Simulation summary

* LiBiCl4, two-dimensional crystal: RPBE calculated energy gap 2.85 eV
* EuSnN2 (space group P3m1), biaxial ε∥ = -0.8%, (0001) plane: DFT-PBE mean atomic volume 18.3 Å^3/atom
* dichromium trisulfide (Cr2S3) (space group R-3), +2.4% strain applied along the [0001] axis: DFT (LDA) mean atomic volume 15.0 Å^3/atom
* WMoSe4 (space group P-6m2), biaxial ε∥ = +1.2%, (0001) plane: GW (G₀W₀@PBE) calculated energy gap 1.18 eV; vs experiment: Mo0.5W0.5Se2 (monolayer, P63/mmc): optical gap = 1.65 eV (monolayer, 12 K, photoluminescence)
* Ga2AlP3 (space group P-3m1), same cell size and shape as In2AlP3: DFT (LDA) mean density of states in a window of roughly ±0.2 eV centred on EF 0.557 states/eV per atom
* In2CuSn (space group P21/m): PET-MAD-S 1.6 (machine-learned potential) ΔHf 0.04 eV atom⁻¹
* Mn2SnSi (space group P-6m2): DFT (LDA) magnetization M 0.81 μ_B/atom
* Ba3ZrTi2O9 (space group Amm2), +2% biaxial strain in (001), no Poisson relaxation: DFT-PBEsol strain energy per atom 12.14 meV per atom, average in-plane stress (tensile positive) 6.921 GPa
* Sb2AlGaO6 (space group R-3), at 15 GPa: DFT-PBE calculated energy gap 2.75 eV
* TaCu (space group Pm-3m): DFT-PBEsol density ρ 13.86 g/cm3, average nearest-neighbour interatomic distance 2.670 Å, cell length a 3.083 Å, average nearest-neighbor distance at the 8-coordinate Ta site 2.670 Å
* Mg2GeBr6, two-dimensional crystal: HSE06@PBE electron affinity χ 2.89 eV
* Cu2As2O7 (space group C2), +2% biaxial strain in the (100) plane: SevenNet-l3i5 (machine-learned potential) (remark: not the ground state) mean atomic volume 13.5 Å^3/atom; vs experiment: unstrained Cu2As2O7 (C2/c): volume = 12.40 Å³/atom (293 K, diffraction)
* CoNi3 (space group Cmmm): DFT-PBEsol ΔHf 0.01 eV atom⁻¹
* Zr2NbO6 (space group P-3m1): DFT-PBEsol mean density of states in a window of roughly ±0.2 eV centred on EF 0.664 states/eV per atom
* NaAuC2N2 (space group R-3), at 5 gigapascals: SevenNet-l3i5 (machine-learned potential) mean atomic volume 15.3 Å^3/atom
* tin ditelluride (SnTe2) (space group Fd-3m): PET-OMat-S (machine-learned potential) lowest optical phonon frequency at Γ (imaginary shown as negative) 42.29 1/cm
* Cd5ZnS5Se (space group P2), +3% strain applied along the [001] axis: DFT-r2SCAN cell length a 5.788 Å, unit cell dimension b 5.755 Å, unit-cell parameter c 9.500 Å, density ρ 4.793 g/cm3, average nearest-neighbour interatomic distance 2.479 Å, distance from zinc to the closest atom in its first coordination shell 2.361 Å
* carborundum (SiC) (space group P6_3/mmc): PBE+D3(BJ) mean atomic volume 8.3 Å^3/atom; vs experiment: SiC (24-layer polytype, R3m): volume = 10.37 Å³/atom (diffraction)
* CoNi3Ge2Si2 (space group Pm), biaxial ε∥ = -1.5%, (001) plane: DFT (LDA) mean density of states in a window of roughly ±0.2 eV centred on EF 0.314 states/eV per atom
* LiPbGe (space group P6_3/mmc): DFT (LDA) lowest optical phonon frequency at Γ (imaginary shown as negative) 17.95 1/cm
* BaAlSiH (space group P3m1), biaxial ε∥ = +3%, (10-10) plane: DFT-PBEsol (remark: without LO-TO splitting) highest Γ-point phonon frequency 1213 1/cm
* shandite-type Ni3Sn2S2 (space group R-3m), at 5 GPa: DFT-PBEsol mean atomic volume 15.0 Å^3/atom; vs experiment: Ni3Sn2S2 (R-3m) at ambient pressure: volume = 16.25 Å³/atom (diffraction)
* Zr2Sn2S7Se (space group P3m1), at 0.5 gigapascals: PET-OMat-S+D3(BJ) (machine-learned potential) mean atomic volume 22.4 Å^3/atom
* LiScBr4 (space group Cmmm): DFT-r2SCAN (remark: doubtful: it includes the strain energy of another functional's geometry) ΔHf -1.99 eV atom⁻¹